Calculated properties

CoN<sub>3</sub>Th<sub>2</sub> (space group Immm) by r²SCAN+rVV10 => site magnetic moment (max.) 0.39 μ_B, saturation magnetization 0.00 T, Fermi-level spin polarization magnitude 0.0 %, magnetic energy difference ΔE = E<sub>other</sub> − E<sub>FM</sub> (lowest-energy other order) -7 meV per magnetic atom
vacancy-ordered double perovskite Cs2SnBr6 (space group Fm-3m), ion: Br, by: vacancy, directions: 1 by r²SCAN+rVV10 (on a learned potential's structures, which DFT didn't relax again where its forces were small, with any size correction from that potential's own relaxations) => migration barrier for vacancy-mediated Br diffusion 1.15 eV
N<sub>2</sub>ScTa (space group P6<sub>3</sub>/mmc) by r2SCAN meta-GGA => calculated density 9.83 g/cm3, signed distance to the hull of all other phases (positive above) -77 meV atom⁻¹, E<sub>coh</sub> 7.26 eV/atom, electronic density of states at the Fermi level N(E<sub>F</sub>) 0.01 per eV per atom
H<sub>4</sub>MgSr (space group Cmc2<sub>1</sub>) by r2SCAN meta-GGA => hydrogenic acceptor level depth E<sub>A</sub> − E<sub>V</sub> 121.39 meV, effective Bohr radius of a hydrogenic acceptor 5.1 Å, hydrogenic donor ionization energy E<sub>D</sub> 128.00 meV, a<sub>B</sub>* of a hydrogen-like donor 4.8 Å, total (electronic + ionic) dielectric constant ε<sub>0</sub> for screening of a point charge 12.0
Cs<sub>2</sub>NbTe<sub>8</sub>Zr<sub>11</sub> (space group P4mm) by r2SCAN meta-GGA => net spin moment 0.00 μB per atom
cesium lanthanum rhodium arsenide CsLaRh₄As₄ (space group P4mm, #99) by r²SCAN+rVV10 => volume 21.4 Å³ per atom
WMo2Fe2P5 (space group P-6m2) by r2SCAN meta-GGA => ΔE<sub>f</sub> -0.52 eV/atom
O<sub>2</sub>SeY<sub>2</sub>(01-11) (space group P-3m1) by r2SCAN meta-GGA => ionisation energy 4.92 eV
beta-MgPd<sub>3</sub> (space group Pm-3m) by BEEF-vdW => net spin moment 0.00 μB per atom
LiMgPdSn (space group F-43m) by r²SCAN+rVV10 => volume 16.7 Å³ per atom; vs expt.: volume 16.54 Å³/atom (diffraction)
InAs subjected to a strain of +1.7% by HSE with spin-orbit coupling, exact exchange interpolated by composition => min(E<sub>X</sub>, E<sub>L</sub>) − E<sub>Γ</sub> 1.21 eV
LaPPt (space group P-6m2) by r2SCAN meta-GGA => net spin moment 0.00 μB per atom
Mg<sub>4</sub>PrY (space group P4/nmm) by r2SCAN meta-GGA => calculated density 3.43 g/cm3, signed distance to the hull of all other phases (positive above) 8 meV atom⁻¹, electronic density of states at the Fermi level N(E<sub>F</sub>) 0.45 per eV per atom
HPd<sub>3</sub>Tl(100) (space group Pm-3m) by r²SCAN+rVV10 => specific surface energy 1.58 J m⁻²
AlLi<sub>2</sub>Pt(110) (space group F-43m) by r²SCAN+rVV10 => workfunction 3.93 eV
SrCa2Sb2 (space group Pnma) by HSE06 hybrid DFT => computed smallest direct band-gap energy E<sub>g</sub>,dir 1.27 eV